Crystal	Symmetry	Case	Functional	Remark	Valence band maximum below the vacuum level [eV]	measured
CuB2C8N8	C2/m	isolated sheet, 2-layer	HSE06+D3	-	10.80	-
InP	-	slab model of the (100) surface, thickness ≈ 14 Å, N substituted for the outermost P	PBEsol	-	4.93	-
ordered Zr0.6Ti0.4S2	C2/m	isolated sheet, 1L	r²SCAN+D3(BJ)	-	6.51	-
ordered Hg0.4Zn0.6Se0.6Te0.4	R3m	(11-20) facet, slab thickness = 4.2 Å	HSE12	-	6.18	-
ordered W0.75Mo0.25STe	Cm	isolated sheet, 2-layer	HISS	-	5.48	-
Ag2AlBO4	I-4	(100) facet, slab thickness = 4.8 Å	r²SCAN+rVV10	-	5.29	-
Cs4BeP2	R-3m	(11-20) facet, slab thickness = 6.0 Å	HLE17	-	1.96	-
NaSnBr3	-	isolated sheet	r²SCAN+D3(BJ)+SOC	-	6.46	-
TiO2-II	-	(110) facet, slab thickness = 10.5 Å	r2SCAN	-	7.60	TiO2 (P42/mnm): ionisation energy = 8 eV ((110) face)
YS2	P21/c	(001) facet, slab thickness = 7.7 Å	TM	-	6.29	-
AlB2N2P	I-4m2	(100) facet, slab thickness = 5.9 Å	LDA	doubtful: the cells may differ in a second way, such as a distortion that only some of them made, so their differences needn't come from the stated change	5.05	-
ordered Ge0.4Si0.6	C2/c	(001) facet, 9.3 Å thick hydrogen-passivated film	LDA	-	4.87	-
Cu2CrS4	-	neutral V_Cu in a sheet, 28 atoms/cell	N12-SX	doubtful	5.93	-
CuC3NH4I	-	neutral V_H (site 4 of 4) in a sheet, 40 atoms/cell	HISS	-	5.50	-
BaMo2F8	Immm	(010) facet, slab thickness = 4.2 Å	HSE06	not the ground state	6.28	-
KCNS	-	slab model of the (010) surface, ~13 Å thick	rVV10	-	6.02	-
MgPb4Se5	C2/m	(010) facet, slab thickness = 8.4 Å	optPBE-vdW	-	4.97	-
ordered MgS0.5Se0.5	I-42d	(110) facet, slab thickness = 6.1 Å	GAM	-	5.72	-
scheelite-type LiBiF4	-	(001) facet, slab thickness = 11.2 Å	PBEsol	-	7.81	-
Cs2CeCl6	Fm-3m	(111) surface, 6.1 Å film	r2SCAN	-	7.36	-
In2GaPSb2	P3m1	(11-20) facet, slab thickness = 4.4 Å	HSEsol	-	5.42	-
Ba2MgH6	Fm-3m	(111) facet, slab thickness = 9.2 Å	HSE06	-	4.43	-
ordered Cd0.25Zn0.75Se0.5Te0.5	P3m1	(11-20) facet, slab thickness = 6.3 Å	r²SCAN+D3(BJ)-ATM	-	5.83	-
trigonal Na3InCl6	-	(0001) facet, slab thickness = 6.2 Å	HSE06	-	7.78	-
AgGa2AsSe2	I-4m2	(100) surface, 4.0 Å film	HSE06	-	4.88	-
ordered Ge0.2Si0.8	I41/amd	(001) facet, 13.7 Å thick hydrogen-passivated film	r2SCAN	-	4.97	-
ordered Cd0.4Hg0.6Te	Imm2	(100) facet, slab thickness = 4.6 Å	r2SCAN	-	5.36	-
YbBr2	Pnnm	(001) facet, slab thickness = 10.6 Å	HSE06	4f levels left out	7.25	-
TlHCl2	P21/m	isolated sheet, 3-layer	SCAN+rVV10	-	7.15	-
Bi2Se3	P21/m	(100) facet, slab thickness = 21.7 Å	optB86b-vdW	-	5.75	-
La2NSeF	C2/m	(010) surface, 8.1 Å film	HSE06	-	4.45	-
In3Ga3SSe5	-	sheet	HSE06	-	6.28	-